{"compound": "anatase TiO2", "space_group": "I41/amd", "system": "-1% biaxial strain in the (001) plane", "experiment": "unstrained TiO2 (I41/amd): volume = 11.35 Å³/atom (298 K, diffraction)", "method": "Buckingham (force field)", "mean atomic volume [Å^3/atom]": 11.2}
{"compound": "HgZnS2", "space_group": "R3m", "method": "PET-OMAD-S (machine-learned potential)", "elastic stiffness constant C44 [GPa]": 21.06, "ν_VRH": 0.345, "longitudinal wave velocity of the polycrystalline aggregate [km s⁻¹]": 3.924, "polycrystalline shear wave velocity [km s⁻¹]": 1.909, "Debye temperature from elastic wave velocities [K]": 227.6}